DFT results

Task: estimate the rVV10 result for MoSeTe in R3m, #160.
Answer: formation energy -0.34 eV atom⁻¹

In the lab, unstrained NiO (R-3m) shows a band gap of 4.0 eV (powder, O K-edge x-ray emission and absorption).
Task: estimate the vdW-DF result for NiO in R-3m (+3.6% shear strain between [1-100] and [0001]) (remark: doubtful: the k-points may have missed a band edge, or a crossing of bands).
Answer: calculated band gap Eg 0.97 eV